Hf2 S8 Sn1 Ti1, isolated sheet, uniaxial strain εyy = +1%, y in-plane and ⊥ shortest lattice vector; PBE; hole mass (harmonic mean over directions) 0.330 m_e
S1 Se1 W1, isolated sheet; WC (remark: without LO-TO splitting); top optical phonon 414 cm-1
Ag1 Nb1 Ru2 [Fm3̄m, #225]; PBE; density of states within about 0.2 eV of the Fermi level 1.306 states/eV per atom; mean Fermi velocity 3.111 10⁵ m/s
hexagonal close-packed La, +2.4% strain along the [112̄0] axis, no transverse cell relaxation; r2SCAN+D3(BJ); density of states within about 0.2 eV of the Fermi level 1.863 states/eV per atom; mean Fermi velocity 3.624 10⁵ m/s; energy relative to the unstrained cell 2.818 meV/atom; uniaxial stress, positive in tension 1.007 GPa
Al2 B1 In1 P4 [Pm, #6], in the unit cell of InBAl₂As₄; LDA; mean distance to the nearest neighbour 2.265 Å; mean distance from the P site to its first shell of neighbours 2.334 Å
galena (PbS) [Fm-3m]; optB88-vdW; bulk modulus 57 GPa; vs experiment: bulk modulus = 52.8 GPa
SnZr2CGe2 [I-4m2]; RPBE (remark: doubtful); density of states within about 0.2 eV of the Fermi level 0.439 states/eV per atom
cubic K₂PtBr₆ [Fm3̄m, #225], shear strain of +3.6% between the [110] and [001] directions; PBE (remark: doubtful); hole mass (harmonic mean over directions) 1.225 m_e
GaBNSb [Pmm2]; PBE; energy of formation 0.01 eV/atom
La1 Ni2 [P6/mmm, #191]; PBEsol; density 7.680 g/cm³; mean distance to the nearest neighbour 2.564 Å; lattice constant a 4.019 Å; lattice constant c 3.962 Å; mean distance from the Ni site to its 3 nearest neighbours 2.320 Å
ordered Hf₀.₂₅Zr₀.₅Ti₀.₂₅O₂ [I4̄2m, #121], -3% biaxial strain parallel to (110); PBEsol; volume 10.6 Å³/atom
Ge1 Si2 [P3m1, #156], uniaxial strain ε = -2% along [0001]; GFN1-xTB (tight binding) (remark: without LO-TO splitting); top optical phonon 441 cm-1
C1 Hf1 Si1 Sn1 [P3m1, #156]; PBEsol; density of states within about 0.4 eV of the Fermi level 0.548 states/eV per atom
Li1 Nb1 S3 [P4mm, #99]; HSE06 (remark: doubtful: the gap is so narrow that the bands may be crossed or inverted); computed smallest direct gap 1.214 eV
Zn2SnO4 [Pbam]; PBE; density 6.147 g/cm³; mean distance to the nearest neighbour 1.981 Å; lattice constant a 5.256 Å; lattice constant b 9.738 Å; lattice constant c 3.309 Å; mean distance from the Zn site to its 6 nearest neighbours 2.343 Å; vs experiment: Zn2SnO4 (spinel, Fd-3m): density = 6.393 g/cm³ (X-ray density)
Mg3 S1 Se2 [I4̄m2, #119]; r²SCAN (remark: without LO-TO splitting); top optical phonon 359 cm-1
zinc-blende ZnS [F-43m], -1% uniaxial strain along [111]; LDA; volume 18.5 Å³/atom; vs experiment: unstrained ZnS (F-43m): volume = 19.84 Å³/atom (diffraction)
Al12 Nb1 Ta2 W1 [Pmmm, #47]; PBEsol; volume 15.4 Å³/atom
PtPdAu2 [P2/m], +1% uniaxial strain along [001]; SevenNet-0 (machine-learned potential); volume 16.8 Å³/atom
C40 CrSi2 [P6222], at 3 GPa; PBEsol (remark: without LO-TO splitting); top optical phonon 493 cm-1; vs experiment: CrSi2 (P6422) at ambient pressure: highest zone-centre phonon = 456 cm⁻¹ (single crystal, 295 K, circularly polarised Raman)
4H-Ge, -2% biaxial strain parallel to (0001); PW91; lowest optical phonon at the zone centre (negative if imaginary) 46.95 cm⁻¹
alpha-B₆O, -4.5% strain along the [0001] axis, no transverse cell relaxation; PBEsol; mean electron mass 0.34 m_e
ordered In₀.₅Ga₀.₅S₀.₅Se₀.₅ [P3̄m1, #164], +1.2% biaxial strain parallel to (0001); HSE06@PBE; computed band gap 1.11 eV
Gd3 Si3 Zn2 [Cmcm, #63]; PBE+U; largest spin moment on one atom 7.060 μB